When the WC-type molybdenum mononitride (112̄0) surface (film thickness 4.3 Å) is calculated with DFT-LDA, the work function Φ is 4.41 eV. When MoN (phase not stated) is measured, the work function is 5.33 eV (capacitor top electrode material). When Li₄Ga₄SiGe₃ in P4̄3m, no. 215 is calculated with DFT (PBEsol), the enthalpy of formation is -0.22 eV atom⁻¹. We ran DFT (PBE) on a neutral O interstitial (Oᵢ) in TaPtS₂Se₂ in P3̄m1, no. 164 (supercell of 24 atoms) and found that its average DOS within approximately ±0.4 eV of the Fermi level is 0.290 states/eV per atom. When a neutral vacancy on the Ta sublattice (V_Ta) in TiTaCN in R3m, no. 160 (supercell of 28 atoms) is calculated with r2SCAN meta-GGA, the mean outward displacement of first-shell atoms from the defect site is 0.062 Å and the displacement d_max of the most displaced host atom is 0.156 Å. We ran DFT (PBE) on MnFeAs in P-62m and found that its lattice parameter a is 6.386 Å, its c-axis length is 3.342 Å, its density ρ is 7.840 g cm⁻³, its mean distance to the closest neighbouring atom is 2.432 Å and its average bond length from Fe to its 4 closest atoms is 2.376 Å. Experimentally, it has a = 6.263, c = 3.544 Å (diffraction). We ran r2SCAN meta-GGA on a substitutional S impurity at the F site (S_F) in rutile magnesium fluoride in P4₂/mnm, no. 136 (1 out of 16) and found that its energy of substitution is 6.99 eV. We ran HSEsol on a sheet of WMoS4 in Pmmn (3 layers) and found that its IP is 5.68 eV. We ran DFT-LDA on a substitutional Cu impurity at the Zn site (Cu_Zn) (site 2 of 5) in MgZn₅S₃Te₃ in Pm, no. 6 (1 out of 10) (remark: doubtful: it includes the strain energy of another functional's geometry) and found that its energy of substitution is 1.04 eV. When WMoS₂Se₂ in Cm, no. 8 is calculated with r2SCAN+D3(BJ), the average layer spacing d_avg is 6.378 Å. We ran r2SCAN meta-GGA on a neutral vacancy on the Al sublattice (V_Al) (site 2 of 2) in InAl₂P₃ in P3m1, no. 156 (supercell of 24 atoms) (remark: doubtful: the moment doesn't fit the electron count, so bands are partly filled on this k-mesh) and found that its total spin moment ms of the cell is 1.605 μ_B and its highest spin magnetic moment among all atomic sites is 0.200 μ_B. When the ordered Sn₀.₂₅Si₀.₇₅C (112̄0) surface in P3m1, no. 156 (film thickness 8.0 Å) is calculated with DFT (PBE) (remark: doubtful: it includes the strain energy of another functional's geometry), the surface energy σ is 2.06 J/m². When Al₂InGaO₆ in R3, no. 146 is calculated with DFT (PBEsol), the static k value is 12.9.